r2SCAN predicts that Mg2Cd3ZnO6 [#10] (remark: doubtful) has an orientationally averaged effective hole mass (harmonic average) of 0.792 m_0. rev-vdW-DF2 predicts that alpha-mercury sulfide (biaxially strained by -0.75% in the (11-20) plane) has a V/N of 24.4 Å³ per atom. In experiments on unstrained HgS (P3221), the volume is 23.55 Å³/atom (diffraction). MACE-MPA-0 (machine-learned potential) gives Ru2PtMn [#47] a bulk modulus B of 248 GPa. r2SCAN gives Sc4ZrFe5 [#123] (pressurized to 6 GPa) (remark: doubtful: the run may have ended in a false, metastable or unconverged electronic or spin state) a cell parameter a of 3.185 Å, a unit-cell edge length c of 15.07 Å, a ρ_calc of 5.977 g/cm³, a mean nearest-neighbour (NN) spacing of 2.682 Å, a smallest first-neighbour distance of scandium of 2.643 Å and a longest Sc bond length in the first coordination shell of 2.790 Å. r2SCAN gives ordered Si0.5Ge0.5O2 [#82] an average electron effective mass of 0.54 m_0. HSE06 predicts that ordered Ni3Si0.5Ge0.5 [#123] (-1% [100] uniaxial strain) has a calculated band gap Eg of 0.00 eV. r2SCAN gives K4Cu2AsSb [Amm2] a formation energy from the elements of -0.44 eV/atom. LDA gives Sc4FeSeS2 [P2/m] (remark: doubtful: it includes the strain energy of another functional's geometry) a formation energy from the elements of -1.41 eV/atom. MACE-MPA-0 (machine-learned potential) gives Cd2Zn3S3Te2 [#160] a formation energy from the elements of -0.59 eV/atom. r2SCAN predicts that HfGa2F8 [C2/m] has a modulus of rigidity (Hill average) of 19.21 GPa, a VRH-averaged elastic modulus E of 51.63 GPa, a Hill-averaged Poisson ratio of 0.344, a longitudinal sound speed in the polycrystalline material of 3.972 km s⁻¹ and a transverse wave speed cT in a polycrystalline solid of 1.937 km s⁻¹. r2SCAN+D3(BJ) predicts that neon [#194] (remark: doubtful) has a V/N of 15.9 Å³ per atom. HSE06+D3 predicts that C6H4N2O4 [P21/c] (at 3 GPa) has a calculated band gap Eg of 3.21 eV. r2SCAN+SOC predicts that Sc4TiTe3 [Pm-3m] has a density of states within about 0.2 eV of the Fermi energy of 1.043 states/eV per atom and a highest atom-resolved orbital moment mL in absolute value of 0.040 μB. r2SCAN predicts that Sc4O [#64] has a cell parameter a of 6.489 Å, a unit-cell parameter b of 11.54 Å, a unit-cell edge length c of 5.213 Å, a ρ_calc of 3.332 g/cm³, a mean nearest-neighbour (NN) spacing of 2.241 Å and a smallest first-neighbour distance of scandium of 2.241 Å. PBEsol predicts that MgLi2GeS4 [#121] (lattice fixed to that of MgLi2SnS4) has an elastic constant C13 of 22.73 GPa, an elastic constant C33 of 40.61 GPa, an elastic constant C44 of 21.23 GPa, a Hill-averaged Poisson ratio of 0.269, a longitudinal sound speed in the polycrystalline material of 4.971 km s⁻¹ and a transverse wave speed cT in a polycrystalline solid of 2.794 km s⁻¹. mBEEF gives LiAlSe2 [I-42d] a V/N of 23.0 Å³ per atom. HSE12 predicts that Co2Ni2CuRu2 [#6] has a magnetic moment per atom of 1.30 Bohr magnetons per atom. TASK predicts that TaCoSi [#131] has a power reflection coefficient at 589 nm of 48.79 %, a n(589 nm) of 4.440, an extinction coefficient k at 589 nm of 2.256, a n(193 nm) of 1.937 and an extinction coefficient k at 193 nm of 2.461. r2SCAN gives KCdBiBr6 [P312] a bulk modulus B of 14 GPa. BLYP+D3(BJ) predicts that CdZnTe2 [Pna21] (-1.2% uniaxial strain along [001]) has an orientationally averaged effective hole mass (harmonic average) of 0.182 m_0. CHGNet 0.3.0+D3(BJ) (machine-learned potential) predicts that InBiSb2O8 [#82] has a V/N of 12.6 Å³ per atom. r2SCAN predicts that Ta3WB3 [R3m] (at 6 GPa) has a calculated band gap Eg of 0.00 eV. PBEsol+DMFT gives HfTiSSe2Te [Pm] (+2.25% shear strain between [001] and [010]) a largest persistent d-electron local moment in the paramagnet of 0.060 μB, a max. instantaneous d moment of 1.486 μB and a m*/m_band of 1.087. r2SCAN gives B19 WIr [#51] (+2.4% [001] uniaxial strain) a cell parameter a of 4.420 Å, a unit-cell parameter b of 2.758 Å, a unit-cell edge length c of 4.942 Å, a ρ_calc of 20.73 g/cm³, a mean nearest-neighbour (NN) spacing of 2.712 Å and a smallest first-neighbour distance of iridium of 2.712 Å. Experimentally, WIr (Pmma) has a = 4.452, b = 2.76, c = 4.811 Å (diffraction, on the paper's own axes). SCAN gives Ta2MoO8 [#35] (shear strain of +4.5% between the [010] and [001] directions) (remark: doubtful: the cells may differ in a second way, such as a distortion that only some of them made, so their differences needn't come from the stated change) an average electron effective mass of 1.79 m_0. BEEF-vdW predicts that hcp copper [#194] has a longitudinal sound speed in the polycrystalline material of 4.611 km s⁻¹, a transverse wave speed cT in a polycrystalline solid of 2.324 km s⁻¹ and an elastic Debye temperature θD of 336.0 K. Experimentally, Cu (Fm-3m) has a longitudinal speed of sound of 5010 m/s (298 K, rolled) and a transverse speed of sound of 2.27 km/s (approximate). Experimentally, Cu (fcc, Fm-3m) has a Debye temperature of 310 K (approximate, temperature dependent). r2SCAN+rVV10 gives Hf2CrNi [#123] (lattice fixed to that of Hf2CrPt) (remark: doubtful) a magnetic moment per atom of 0.35 Bohr magnetons per atom. SevenNet-0 (machine-learned potential) predicts that Cr2Co8In5Ga [I4/mmm] (remark: doubtful: it relaxed to a cell whose proportions differ from the given one's by over 8%) has a wavenumber of the lowest-lying optical phonon at the Brillouin zone centre (negative if imaginary) of -30.19 1/cm. PBEsol predicts that PbHg5Se6 [C2/m] (on the lattice of PbSn5Se6) has a mean nearest-neighbour (NN) spacing of 2.714 Å and a mean bond length between the Hg site and its 6 nearest neighbours of 2.981 Å. PBEsol predicts that IGZO [#160] (+3% biaxial strain in (11-20), no Poisson relaxation) has an average electron effective mass of 0.16 m_0. Measurements on unstrained InGaZnO4 (amorphous) find an electron mass of 0.34 m_e. r2SCAN+SOC predicts that GeSi7C2 [Imm2] (+2.25% shear strain between [010] and [001]) has a density of states within about 0.2 eV of the Fermi energy of 0.051 states/eV per atom. HSE06 predicts that Co5Al7 [#38] (shear strain of +3% between the [100] and [010] directions) has a calculated band gap Eg of 0.00 eV.